Relaxed structures from a DFT study of Co on Zn's site in ZnSe (F-43m)

They can include metastable forms and reference structures, such as a clean host or a free molecule. Learned potentials proposed many of the starting structures, and made any amorphous part.

A periodic cell (CoSe27Zn26, net moment 3 μB), relaxed in HSE06:
54
Lattice="-8.4998 0 8.4998 0 8.4998 8.4998 -8.4998 8.4998 0" pbc="T T T"
Zn -2.83 0.007 2.83
Zn -5.67 2.841 2.833
Zn -8.5 5.668 2.838
Se -4.246 4.247 4.25
Se -7.082 7.084 4.249
Se -9.917 9.917 4.249
Zn -5.667 0.003 5.667
Zn -8.501 2.836 5.671
Zn -2.833 2.839 5.67
Zn -11.335 5.672 5.668
Zn -5.667 5.673 5.664
Zn -8.501 8.507 5.665
Se -7.082 4.248 7.084
Se -9.915 7.082 7.083
Se -4.249 7.081 7.082
Se -12.754 9.914 7.084
Se -7.081 9.915 7.083
Se -9.913 12.753 7.083
Zn -11.325 2.831 8.499
Zn -5.671 2.837 8.501
Zn -14.162 5.671 8.496
Zn -8.5 5.671 8.501
Zn -2.836 5.671 8.499
Zn -11.334 8.506 8.498
Zn -5.664 8.507 8.5
Zn -8.5 11.339 8.499
Co -8.501 16.98 8.505
Se -9.917 4.247 9.919
Se -12.753 7.085 9.917
Se -7.081 7.082 9.917
Se -15.591 9.903 9.903
Se -9.915 9.914 9.918
Se -4.249 9.918 9.921
Se -12.751 12.748 9.917
Se -7.082 12.752 9.914
Se -9.912 15.577 9.916
Zn -8.498 2.833 11.325
Zn -11.333 5.677 11.332
Zn -5.668 5.671 11.334
Zn -14.169 8.512 11.331
Zn -8.499 8.505 11.334
Zn -11.334 11.339 11.333
Se -15.586 12.743 12.747
Se -12.746 15.584 12.746
Se -9.916 7.083 12.754
Se -12.747 9.914 12.753
Se -7.081 9.913 12.754
Se -9.918 12.746 12.755
Zn -8.497 5.673 14.164
Zn -11.329 8.512 14.171
Zn -14.165 11.339 14.165
Se -9.899 9.904 15.594
Se -12.744 12.741 15.587
Se -15.587 15.585 15.591

A periodic cell (CoSe27Zn26, charge -1, net moment 2 μB), relaxed in HSE06:
54
Lattice="-8.4998 0 8.4998 0 8.4998 8.4998 -8.4998 8.4998 0" pbc="T T T"
Se -7.077 7.068 4.249
Se -9.919 9.902 4.246
Se -4.253 4.239 4.256
Zn -5.675 5.663 5.679
Zn -8.495 8.498 5.657
Zn -11.322 11.333 5.673
Se -7.081 4.219 7.085
Se -9.918 7.074 7.083
Se -4.243 7.07 7.083
Se -12.752 9.91 7.077
Se -7.077 9.914 7.082
Se -9.915 12.759 7.089
Co -8.518 0.132 8.48
Zn -8.498 5.651 8.495
Zn -11.345 8.501 8.502
Zn -5.657 8.498 8.498
Zn -14.179 11.305 8.538
Zn -8.499 11.349 8.501
Zn -11.296 14.207 8.541
Se -9.907 4.226 9.916
Se -12.746 7.069 9.925
Se -7.085 7.072 9.92
Se -15.566 9.891 9.939
Se -9.919 9.913 9.921
Se -4.241 9.904 9.92
Se -12.745 12.75 9.908
Se -7.083 12.756 9.919
Se -9.858 15.622 9.868
Zn -11.324 5.656 11.327
Zn -14.167 8.515 11.332
Zn -8.501 8.503 11.345
Zn -16.962 11.308 11.325
Zn -11.341 11.347 11.341
Zn -5.67 11.331 11.324
Zn -14.154 14.165 11.341
Zn -8.534 14.205 11.3
Zn -11.294 16.955 11.295
Se -12.749 9.911 12.749
Se -9.908 12.754 12.744
Se -9.916 7.067 12.751
Se -7.073 9.911 12.757
Se -15.587 12.756 12.753
Se -12.75 15.597 12.753
Zn -11.334 8.511 14.162
Zn -14.159 11.347 14.157
Zn -8.532 11.316 14.17
Zn -16.961 14.206 14.203
Zn -11.342 14.164 14.155
Zn -14.205 16.957 14.207
Se -9.957 9.92 15.548
Se -12.756 12.755 15.589
Se -15.63 15.618 15.641
Zn -11.33 11.322 16.97
Zn -14.197 14.204 16.968

A periodic cell (CoSe27Zn26, charge +3), relaxed in HSE06:
54
Lattice="-8.4998 0 8.4998 0 8.4998 8.4998 -8.4998 8.4998 0" pbc="T T T"
Zn -2.858 2.853 0.088
Zn -5.623 5.643 0.051
Zn -5.677 2.876 2.825
Zn -2.85 5.674 2.846
Zn -2.905 0.093 2.901
Zn -0.088 2.854 2.856
Zn -8.452 5.644 2.875
Zn -5.646 8.44 2.853
Se -4.25 4.237 4.249
Se -7.094 7.084 4.26
Se -9.916 9.899 4.278
Zn -5.598 0.093 5.595
Zn -8.415 2.852 5.643
Zn -0.055 5.644 5.62
Zn -5.656 5.674 5.648
Zn -2.857 8.436 5.644
Zn -2.828 2.874 5.671
Zn -11.311 5.661 5.688
Zn -8.498 8.495 5.701
Zn -5.678 11.31 5.677
Se -7.088 4.257 7.086
Se -9.916 7.07 7.082
Se -4.267 7.083 7.091
Se -12.72 9.899 7.083
Se -7.087 9.908 7.086
Se -9.896 12.758 7.103
Zn -5.643 2.855 8.41
Zn -2.881 5.644 8.442
Zn -8.501 5.697 8.499
Zn -11.297 8.494 8.501
Zn -5.705 8.496 8.497
Zn -8.5 11.309 8.499
Co -8.493 16.857 8.505
Se -15.743 9.758 9.75
Se -9.913 4.257 9.913
Se -12.737 7.084 9.906
Se -7.084 7.07 9.916
Se -9.914 9.908 9.912
Se -4.281 9.9 9.916
Se -12.761 12.718 9.92
Se -7.105 12.76 9.895
Se -9.883 15.698 9.873
Zn -5.69 5.664 11.31
Zn -8.503 8.496 11.295
Zn -11.322 11.311 11.322
Se -9.907 7.084 12.736
Se -7.084 9.899 12.72
Se -15.579 12.718 12.739
Se -12.749 15.54 12.75
Se -12.749 9.912 12.75
Se -9.92 12.717 12.761
Se -12.737 12.717 15.579
Se -15.62 15.696 15.62
Se -9.75 9.745 15.757

A periodic cell (CoSe27Zn26, charge -3), relaxed in HSE06:
54
Lattice="-8.4998 0 8.4998 0 8.4998 8.4998 -8.4998 8.4998 0" pbc="T T T"
Zn -5.675 2.857 2.825
Se -7.075 7.093 4.238
Se -9.918 9.936 4.244
Se -4.244 4.266 4.256
Zn -8.495 8.515 5.64
Zn -5.671 5.702 5.686
Zn -11.312 11.36 5.687
Se -7.067 4.231 7.084
Se -9.906 7.086 7.093
Se -4.223 7.096 7.094
Se -12.754 9.936 7.082
Se -7.074 9.925 7.086
Se -9.903 12.789 7.096
Zn -8.494 5.632 8.504
Zn -11.358 8.516 8.505
Zn -5.629 8.519 8.508
Zn -8.492 11.375 8.508
Co -8.489 16.923 8.512
Zn -14.227 11.276 8.605
Zn -11.27 14.24 8.59
Se -15.72 9.793 9.774
Se -9.824 15.686 9.839
Se -9.915 4.233 9.933
Se -12.76 7.093 9.923
Se -7.081 7.087 9.919
Se -9.912 9.925 9.927
Se -4.227 9.935 9.933
Se -12.749 12.753 9.915
Se -7.079 12.79 9.92
Zn -11.311 5.703 11.33
Zn -14.238 8.61 11.26
Zn -16.894 11.272 11.27
Zn -14.152 14.157 11.349
Zn -8.577 14.24 11.286
Zn -11.276 16.94 11.291
Zn -8.491 8.519 11.372
Zn -11.352 11.358 11.372
Se -15.587 12.755 12.75
Se -9.904 7.096 12.778
Se -12.74 9.893 12.759
Se -7.066 9.935 12.775
Se -9.896 12.75 12.768
Se -12.743 15.587 12.757
Zn -14.131 11.358 14.144
Zn -8.592 11.27 14.249
Zn -16.908 14.243 14.233
Zn -11.336 14.151 14.162
Zn -14.209 16.941 14.224
Zn -11.243 8.616 14.255
Se -12.733 12.748 15.603
Se -9.755 9.786 15.747
Se -15.658 15.688 15.679
Zn -11.251 11.273 16.907
Zn -14.213 14.238 16.923

A periodic cell (CoSe27Zn26, charge -3, net moment 2 μB), relaxed in HSE06 with forces of up to 0.10 eV/Å left:
54
Lattice="-8.4998 0 8.4998 0 8.4998 8.4998 -8.4998 8.4998 0" pbc="T T T"
Zn -5.65 2.85 2.828
Zn -11.319 8.493 2.837
Zn -8.488 5.664 2.855
Se -4.233 4.263 4.25
Se -7.066 7.098 4.246
Se -9.9 9.926 4.241
Zn -8.501 2.828 5.69
Zn -2.813 2.852 5.666
Zn -11.331 5.673 5.677
Zn -5.655 5.692 5.672
Zn -14.192 8.493 5.708
Zn -8.491 8.513 5.666
Se -7.065 4.256 7.086
Se -9.909 7.09 7.089
Se -4.226 7.095 7.087
Se -12.739 9.929 7.081
Se -7.073 9.927 7.088
Se -9.898 12.772 7.08
Zn -11.286 2.82 8.467
Zn -8.491 5.669 8.506
Zn -11.334 8.514 8.508
Zn -5.652 8.513 8.505
Zn -14.187 11.316 8.526
Zn -8.491 11.357 8.505
Zn -11.327 14.174 8.516
Co -8.603 16.952 8.586
Se -9.903 4.245 9.924
Se -12.75 7.09 9.92
Se -7.073 7.09 9.925
Se -15.602 9.884 9.869
Se -9.907 9.928 9.923
Se -4.225 9.923 9.918
Se -12.755 12.746 9.919
Se -7.062 12.768 9.914
Se -9.937 15.522 9.979
Zn -11.314 5.69 11.33
Zn -8.493 8.514 11.349
Zn -14.182 8.555 11.303
Zn -16.944 11.313 11.296
Zn -11.331 11.345 11.346
Zn -14.163 14.173 11.345
Se -9.901 7.087 12.767
Se -12.741 9.915 12.759
Se -7.062 9.927 12.754
Se -9.907 12.747 12.771
Se -15.587 12.754 12.759
Se -12.754 15.598 12.77
Zn -11.288 8.55 14.194
Zn -14.151 11.35 14.167
Zn -16.942 14.222 14.204
Se -9.862 9.912 15.598
Se -12.741 12.754 15.603
Se -15.614 15.651 15.638
Zn -14.184 14.218 16.961

A periodic cell (CoSe27Zn26, charge +3, net moment 2 μB), relaxed in HSE06:
54
Lattice="-8.4998 0 8.4998 0 8.4998 8.4998 -8.4998 8.4998 0" pbc="T T T"
Zn -2.835 2.834 0.004
Zn -2.847 0.021 2.842
Zn -0.015 2.834 2.833
Zn -5.669 2.852 2.831
Zn -8.493 5.688 2.841
Se -4.248 4.244 4.253
Se -7.082 7.075 4.255
Se -9.914 9.906 4.257
Zn -5.657 0.02 5.652
Zn -8.498 2.833 5.666
Zn -2.831 2.851 5.668
Zn -11.328 5.674 5.67
Zn -5.668 5.674 5.67
Zn -8.499 8.514 5.677
Se -7.086 4.232 7.084
Se -9.914 7.065 7.084
Se -4.254 7.08 7.086
Se -12.743 9.905 7.086
Se -7.085 9.911 7.088
Se -9.911 12.755 7.088
Zn -5.667 2.834 8.482
Zn -14.159 5.688 8.507
Zn -8.501 5.672 8.5
Zn -2.841 5.687 8.487
Zn -11.321 8.513 8.5
Zn -5.676 8.515 8.504
Zn -8.496 11.359 8.504
Co -8.498 16.987 8.5
Se -9.916 4.231 9.915
Se -12.743 7.076 9.916
Se -7.085 7.067 9.915
Se -15.586 9.885 9.914
Se -9.911 9.911 9.914
Se -4.252 9.909 9.916
Se -12.75 12.735 9.913
Se -7.082 12.755 9.917
Se -9.913 15.592 9.917
Zn -11.331 5.674 11.332
Zn -5.673 5.674 11.326
Zn -14.157 8.509 11.342
Zn -8.496 8.515 11.325
Zn -11.325 11.348 11.329
Se -9.915 7.079 12.747
Se -12.749 9.911 12.749
Se -7.084 9.909 12.748
Se -15.587 12.735 12.749
Se -9.909 12.737 12.749
Se -12.749 15.568 12.75
Zn -8.51 5.687 14.157
Zn -11.338 8.513 14.162
Zn -14.17 11.348 14.173
Se -9.908 9.882 15.594
Se -12.749 12.736 15.588
Se -15.582 15.591 15.587

A periodic cell (CoSe27Zn26, charge -3, net moment 2 μB), relaxed in HSE06:
54
Lattice="-8.4998 0 8.4998 0 8.4998 8.4998 -8.4998 8.4998 0" pbc="T T T"
Se -7.075 7.062 4.246
Se -9.915 9.909 4.238
Se -4.249 4.239 4.25
Zn -5.673 5.655 5.68
Zn -8.493 8.498 5.653
Zn -11.33 11.328 5.669
Se -7.085 4.216 7.092
Se -9.916 7.081 7.084
Se -4.237 7.064 7.082
Se -12.761 9.91 7.084
Se -7.08 9.915 7.082
Se -9.917 12.757 7.082
Co -8.521 0.135 8.48
Zn -8.5 5.656 8.5
Zn -11.347 8.498 8.506
Zn -5.652 8.499 8.494
Zn -14.179 11.312 8.539
Zn -8.499 11.345 8.5
Zn -11.295 14.202 8.535
Se -9.908 4.216 9.913
Se -12.754 7.062 9.925
Se -7.083 7.081 9.916
Se -15.557 9.893 9.944
Se -9.918 9.915 9.919
Se -4.233 9.908 9.917
Se -12.742 12.758 9.912
Se -7.077 12.753 9.922
Se -9.862 15.617 9.874
Zn -11.319 5.655 11.326
Zn -14.164 8.506 11.336
Zn -8.505 8.498 11.346
Zn -16.961 11.313 11.321
Zn -11.337 11.344 11.338
Zn -5.667 11.322 11.332
Zn -14.161 14.172 11.337
Zn -8.526 14.199 11.301
Zn -11.294 16.962 11.296
Se -12.751 9.914 12.748
Se -9.909 12.761 12.741
Se -9.917 7.065 12.762
Se -7.083 9.907 12.765
Se -15.586 12.758 12.757
Se -12.749 15.597 12.751
Zn -11.34 8.505 14.158
Zn -14.161 11.344 14.163
Zn -8.529 11.324 14.17
Zn -16.964 14.202 14.203
Zn -11.338 14.171 14.162
Zn -14.204 16.962 14.205
Se -9.962 9.924 15.536
Se -12.759 12.762 15.591
Se -15.627 15.617 15.636
Zn -11.328 11.324 16.969
Zn -14.2 14.201 16.973

A periodic cell (CoSe27Zn26, charge +3), relaxed in DD-RSH-CAM:
54
Lattice="-8.4998 0 8.4998 0 8.4998 8.4998 -8.4998 8.4998 0" pbc="T T T"
Zn -5.618 5.638 0.03
Zn -2.842 2.843 0.051
Zn -0.038 2.81 2.798
Zn -5.681 2.866 2.841
Zn -2.88 0.035 2.866
Zn -8.505 5.661 2.851
Se -4.25 4.257 4.25
Se -7.097 7.083 4.236
Se -9.918 9.903 4.251
Zn -5.621 0.036 5.633
Zn -8.465 2.823 5.688
Zn -2.817 2.87 5.658
Zn -11.325 5.657 5.67
Zn -5.668 5.697 5.652
Zn -8.509 8.513 5.673
Zn -2.817 8.505 5.693
Zn -5.673 11.326 5.658
Se -7.082 4.257 7.075
Se -9.916 7.059 7.077
Se -4.262 7.082 7.09
Se -12.716 9.912 7.065
Se -7.091 9.897 7.085
Se -9.901 12.754 7.087
Zn -5.665 2.833 8.438
Zn -2.874 5.645 8.478
Zn -8.5 5.683 8.499
Zn -11.32 8.515 8.489
Zn -5.68 8.516 8.509
Zn -8.501 11.346 8.498
Co -8.527 16.87 8.486
Se -15.671 9.815 9.751
Se -9.918 4.257 9.923
Se -12.731 7.08 9.913
Se -7.083 7.06 9.922
Se -9.908 9.897 9.913
Se -4.279 9.912 9.931
Se -12.764 12.698 9.915
Se -7.097 12.747 9.915
Se -9.938 15.603 9.894
Zn -5.676 5.654 11.325
Zn -14.189 8.497 11.3
Zn -8.491 8.513 11.324
Zn -11.332 11.326 11.335
Zn -11.328 5.697 11.352
Se -12.756 9.876 12.744
Se -7.081 9.902 12.749
Se -15.598 12.702 12.733
Se -12.752 15.535 12.749
Se -9.899 7.088 12.769
Se -9.912 12.7 12.764
Zn -8.49 5.676 14.165
Se -12.743 12.704 15.576
Se -15.539 15.621 15.644
Se -9.844 9.859 15.715

A periodic cell (CoSe27Zn26, net moment 3 μB), relaxed in DD-RSH-CAM with forces of up to 0.18 eV/Å left:
54
Lattice="-8.4998 0 8.4998 0 8.4998 8.4998 -8.4998 8.4998 0" pbc="T T T"
Zn -2.838 0.008 2.837
Zn -5.669 2.841 2.834
Zn -8.498 5.661 2.845
Se -4.246 4.248 4.25
Se -7.082 7.084 4.251
Se -9.918 9.918 4.25
Zn -5.66 0.003 5.66
Zn -8.498 2.842 5.664
Zn -2.833 2.839 5.669
Zn -11.334 5.672 5.668
Zn -5.666 5.672 5.664
Zn -8.501 8.507 5.665
Se -7.081 4.251 7.083
Se -9.914 7.083 7.083
Se -4.25 7.082 7.082
Se -12.752 9.915 7.083
Se -7.082 9.915 7.084
Se -9.913 12.752 7.083
Zn -11.332 2.838 8.502
Zn -5.664 2.843 8.498
Zn -14.155 5.663 8.498
Zn -8.5 5.672 8.501
Zn -2.843 5.663 8.497
Zn -11.334 8.505 8.498
Zn -5.665 8.506 8.5
Zn -8.5 11.338 8.499
Co -8.501 16.983 8.504
Se -9.917 4.25 9.919
Se -12.751 7.085 9.917
Se -7.081 7.083 9.916
Se -15.568 9.927 9.927
Se -9.915 9.914 9.917
Se -4.251 9.919 9.921
Se -12.751 12.748 9.921
Se -7.082 12.751 9.914
Se -9.935 15.555 9.939
Zn -8.501 2.839 11.332
Zn -11.334 5.675 11.333
Zn -5.668 5.671 11.333
Zn -14.162 8.509 11.338
Zn -8.499 8.504 11.334
Zn -11.333 11.337 11.332
Se -15.582 12.744 12.747
Se -12.746 15.579 12.746
Se -9.916 7.083 12.752
Se -12.748 9.919 12.752
Se -7.081 9.915 12.752
Se -9.922 12.746 12.755
Zn -8.498 5.665 14.157
Zn -11.336 8.508 14.164
Zn -14.166 11.338 14.166
Se -9.923 9.928 15.571
Se -12.744 12.742 15.582
Se -15.563 15.562 15.567

A periodic cell (CoSe27Zn26, charge -1, net moment 2 μB), relaxed in DD-RSH-CAM:
54
Lattice="-8.4998 0 8.4998 0 8.4998 8.4998 -8.4998 8.4998 0" pbc="T T T"
Se -9.92 9.905 4.247
Se -4.253 4.24 4.256
Se -7.076 7.067 4.251
Zn -5.675 5.66 5.679
Zn -8.495 8.498 5.657
Zn -11.324 11.333 5.672
Se -7.081 4.22 7.085
Se -9.917 7.075 7.084
Se -4.245 7.069 7.082
Se -12.751 9.912 7.076
Se -7.078 9.914 7.083
Se -9.916 12.757 7.087
Co -8.519 0.128 8.48
Zn -8.498 5.649 8.496
Zn -11.345 8.5 8.502
Zn -5.656 8.497 8.498
Zn -14.175 11.309 8.536
Zn -8.499 11.348 8.501
Zn -11.299 14.203 8.538
Se -9.908 4.226 9.916
Se -12.744 7.068 9.926
Se -7.085 7.074 9.919
Se -15.556 9.91 9.948
Se -9.918 9.914 9.92
Se -4.242 9.906 9.921
Se -12.744 12.752 9.909
Se -7.081 12.754 9.92
Se -9.876 15.608 9.885
Zn -11.323 5.653 11.327
Zn -14.167 8.512 11.332
Zn -8.501 8.502 11.346
Zn -16.964 11.312 11.329
Zn -11.34 11.346 11.34
Zn -5.669 11.331 11.326
Zn -14.155 14.165 11.34
Zn -8.53 14.201 11.302
Zn -11.299 16.957 11.301
Se -9.917 7.066 12.749
Se -12.749 9.911 12.749
Se -9.908 12.756 12.742
Se -7.072 9.912 12.756
Se -15.587 12.758 12.755
Se -12.75 15.595 12.753
Zn -11.334 8.509 14.162
Zn -14.159 11.346 14.158
Zn -8.53 11.32 14.166
Zn -16.964 14.201 14.2
Zn -11.341 14.164 14.156
Zn -14.199 16.959 14.202
Se -9.966 9.936 15.539
Se -12.757 12.758 15.589
Se -15.613 15.604 15.623
Zn -11.333 11.325 16.972
Zn -14.195 14.201 16.972

A periodic cell (CoSe27Zn26, charge -3), relaxed in DD-RSH-CAM:
54
Lattice="-8.4998 0 8.4998 0 8.4998 8.4998 -8.4998 8.4998 0" pbc="T T T"
Zn -2.836 0.023 2.849
Zn -5.67 2.871 2.83
Zn -8.525 5.701 2.84
Se -7.071 7.1 4.248
Se -4.241 4.268 4.258
Se -9.91 9.941 4.262
Zn -5.649 0.023 5.665
Zn -2.814 2.872 5.685
Zn -11.324 5.663 5.675
Zn -5.664 5.691 5.678
Zn -8.493 8.513 5.667
Se -7.071 4.248 7.088
Se -9.909 7.088 7.09
Se -4.235 7.099 7.088
Se -12.736 9.94 7.09
Se -7.077 9.929 7.09
Se -9.9 12.791 7.1
Zn -14.157 5.7 8.476
Zn -8.493 5.662 8.506
Zn -11.331 8.513 8.507
Zn -5.655 8.515 8.507
Zn -14.199 11.307 8.539
Zn -8.492 11.357 8.508
Zn -11.324 14.204 8.541
Co -8.492 16.85 8.507
Se -9.911 4.248 9.928
Se -12.749 7.099 9.928
Se -7.076 7.087 9.924
Se -15.636 9.875 9.862
Se -9.908 9.929 9.924
Se -4.248 9.939 9.926
Se -12.751 12.74 9.917
Se -7.083 12.79 9.917
Se -9.951 15.599 9.97
Zn -11.319 5.691 11.337
Zn -8.491 8.514 11.346
Zn -14.196 8.563 11.301
Zn -16.959 11.306 11.299
Zn -14.161 14.166 11.338
Zn -11.333 11.342 11.351
Se -15.584 12.741 12.748
Se -9.91 7.099 12.767
Se -12.741 9.907 12.758
Se -7.073 9.94 12.754
Se -9.899 12.74 12.768
Se -12.742 15.584 12.758
Zn -11.285 8.564 14.215
Zn -14.15 11.342 14.165
Zn -8.525 11.305 14.216
Zn -16.958 14.205 14.177
Se -15.528 15.599 15.549
Se -12.731 12.738 15.599
Se -9.846 9.874 15.655
Zn -11.284 11.306 16.976

A periodic cell (CoSe27Zn26, charge +3, net moment 2 μB), relaxed in DD-RSH-CAM with forces of up to 0.12 eV/Å left:
54
Lattice="-8.4998 0 8.4998 0 8.4998 8.4998 -8.4998 8.4998 0" pbc="T T T"
Zn -2.836 2.837 0.005
Zn -2.847 0.019 2.842
Zn -0.014 2.837 2.833
Zn -5.669 2.85 2.832
Zn -8.494 5.684 2.842
Se -4.247 4.243 4.253
Se -7.083 7.076 4.253
Se -9.914 9.904 4.255
Zn -5.658 0.018 5.651
Zn -8.498 2.837 5.665
Zn -2.831 2.848 5.668
Zn -11.328 5.673 5.671
Zn -5.667 5.677 5.669
Zn -8.499 8.512 5.677
Zn -5.671 11.347 5.675
Se -7.084 4.235 7.082
Se -9.914 7.066 7.084
Se -4.253 7.08 7.087
Se -12.744 9.904 7.086
Se -7.085 9.911 7.088
Se -9.912 12.754 7.087
Zn -5.666 2.837 8.483
Zn -14.157 5.684 8.505
Zn -8.501 5.671 8.5
Zn -2.843 5.683 8.488
Zn -11.322 8.512 8.5
Zn -5.674 8.514 8.504
Zn -8.495 11.358 8.503
Co -8.5 16.995 8.498
Se -9.918 4.235 9.917
Se -12.745 7.077 9.915
Se -7.085 7.068 9.915
Se -15.563 9.91 9.937
Se -9.911 9.911 9.913
Se -4.252 9.908 9.917
Se -12.751 12.734 9.912
Se -7.081 12.754 9.917
Se -9.934 15.568 9.938
Zn -11.332 5.677 11.333
Zn -5.674 5.673 11.325
Zn -14.153 8.509 11.345
Zn -8.497 8.514 11.326
Zn -11.323 11.347 11.328
Se -9.914 7.08 12.748
Se -12.748 9.914 12.75
Se -7.083 9.908 12.749
Se -15.588 12.735 12.748
Se -9.909 12.736 12.751
Se -12.749 15.568 12.75
Zn -8.508 5.683 14.155
Zn -11.341 8.512 14.16
Se -9.93 9.907 15.571
Se -12.747 12.735 15.588
Se -15.561 15.568 15.566

A periodic cell (CoSe27Zn26, charge -3, net moment 2 μB), relaxed in DD-RSH-CAM:
54
Lattice="-8.4998 0 8.4998 0 8.4998 8.4998 -8.4998 8.4998 0" pbc="T T T"
Se -7.077 7.064 4.244
Se -9.914 9.91 4.236
Se -4.249 4.239 4.25
Zn -5.673 5.655 5.678
Zn -8.493 8.498 5.654
Zn -11.331 11.325 5.668
Se -7.085 4.219 7.09
Se -9.917 7.081 7.083
Se -4.238 7.064 7.083
Se -12.764 9.911 7.084
Se -7.079 9.916 7.081
Se -9.918 12.756 7.081
Co -8.515 0.133 8.486
Zn -8.5 5.656 8.5
Zn -11.346 8.498 8.505
Zn -5.652 8.498 8.494
Zn -14.177 11.317 8.538
Zn -8.499 11.344 8.5
Zn -11.298 14.198 8.533
Se -9.909 4.218 9.914
Se -12.756 7.064 9.922
Se -7.082 7.081 9.916
Se -9.919 9.916 9.919
Se -4.232 9.909 9.917
Se -12.742 12.759 9.91
Se -7.078 12.753 9.921
Se -9.876 15.603 9.885
Se -15.545 9.911 9.956
Zn -11.322 5.656 11.326
Zn -14.162 8.504 11.338
Zn -8.505 8.498 11.346
Zn -16.962 11.318 11.324
Zn -11.337 11.344 11.338
Zn -5.668 11.322 11.331
Zn -14.161 14.172 11.338
Zn -8.526 14.195 11.303
Zn -11.296 16.962 11.298
Se -12.75 9.915 12.749
Se -9.908 12.761 12.742
Se -9.917 7.065 12.761
Se -7.083 9.908 12.766
Se -15.588 12.759 12.757
Se -12.749 15.6 12.751
Zn -11.34 8.502 14.159
Zn -14.16 11.344 14.163
Zn -8.529 11.325 14.17
Zn -16.967 14.198 14.201
Zn -11.338 14.17 14.161
Zn -14.202 16.962 14.203
Se -9.967 9.932 15.53
Se -12.758 12.761 15.592
Se -15.615 15.604 15.623
Zn -11.328 11.325 16.969
Zn -14.198 14.196 16.973
